DFT results

When beta-magnesium molybdate (+3% uniaxial strain along [100]) is calculated with hybrid DFT (HSE06), the calculated band gap is 5.3 eV. As measured, unstrained MgMoO4 (C2/m) has a band gap of 4.97 eV (single crystal, optical absorption edge).
When C6H4Te4 in P2_1/c is calculated with TASK, the calculated band gap is 0.8 eV.
We ran GW (G₀W₀@r2SCAN) on monoclinic zirconium dioxide (+4.5% shear strain between [010] and [100]) and found that its calculated band gap is 5.3 eV. As measured, unstrained ZrO2 (P21/c) has a band gap of 5.5 eV.
When SrNiCuZn in R3m is calculated with DFT-PBEsol, the calculated band gap is 0.0 eV.
We ran B3PW91 on CdHg4Se5 in I-4 (-4.5% biaxial strain in the (001) plane) and found that its calculated band gap is 0.4 eV.
We ran hybrid DFT (HSE06) on CoRhAl in P3m1 and found that its calculated band gap is 0.0 eV.
When C2Cl16Si6 in P-1 (at 4.5 GPa) is calculated with HSE06+D3, the calculated band gap is 5.8 eV.
When Ca2B2SiO7 in P-42_1m is calculated with evGW@r2SCAN, the calculated band gap is 9.3 eV.
When MoTaSeTe3 in P3m1 is calculated with DFT (LDA), the calculated band gap is 0.0 eV.
We ran GW (G₀W₀@PBE) on Ga2In2P3As in Cmm2 (P1 order) and found that its calculated band gap is 1.3 eV.
We ran hybrid DFT (HSE06) on Fe3Co2Ni7 in C2 (-1% biaxial strain in the (001) plane) and found that its calculated band gap is 0.0 eV.
We ran DFT (r2SCAN) on MnPtRuSn in F-43m (at 4 GPa) and found that its calculated band gap is 0.0 eV.